Calculated properties

Experimentally, InBO3 (R-3c) has a bulk modulus of 158 GPa (synchrotron powder XRD in a diamond anvil cell at room temperature). Within r²SCAN, calcite-type InBO3 [R-3c, no. 167] is found to have a bulk elastic modulus of 174 GPa.